Simulation summary

SnSi₇ (space group Amm2, #38) ((001) biaxial strain, ε = -2%) was studied in r²SCAN (remark: doubtful: the gap is so narrow that the bands may be crossed or inverted), where its calculated band gap equals 0.1 eV.
Within LDA, WS₂ (space group Pmn2₁, #31) is found to have a calculated band gap of 0.0 eV. Experimentally, WS2 (2H, P63/mmc) has a band gap of 1.35 eV.